Computed values

According to r2SCAN+D3(BJ), Sr2ZnCdO2Se2 (space group Cm) has a harmonic mean of the directional hole effective masses of 0.477 m_0. According to BLYP, ZrSi2C3 (space group Pmm2) has a theoretical band-gap energy of 0.23 eV. At the DFT (PBEsol) level, MgCd5S3Se3 (space group P3m1) shows an elastic constant C13 of 39.99 GPa, an elastic constant C33 of 86.10 GPa, an elastic constant C44 of 13.76 GPa, a ν_VRH of 0.368, a v_L (polycrystal) of 3.951 km s⁻¹ and a polycrystalline transverse sound velocity of 1.807 km s⁻¹. According to HSE06 hybrid DFT, YLuV2Se8 (space group I-4) has a V/N of 24.6 Å³ per atom. According to r2SCAN0, SrZrN2 (space group R-3m) has a theoretical band-gap energy of 2.08 eV. At the HSE06 hybrid DFT level, Pb5SiC2 (space group R3m) shows a V/N of 25.0 Å³ per atom. At the HSE06 hybrid DFT level, hexagonal close-packed iridium (remark: doubtful: it includes the strain energy of another functional's geometry) shows an energy relative to the face-centred cubic (fcc) structure of 118.7 meV per atom. According to r2SCAN meta-GGA, A15 V3Ir (space group Pm-3n) (+1.5% uniaxial strain along [001]) has a V/N of 13.6 Å³ per atom. As measured, unstrained V3Ir (Pm-3n) has a volume of 13.70 Å³/atom (diffraction).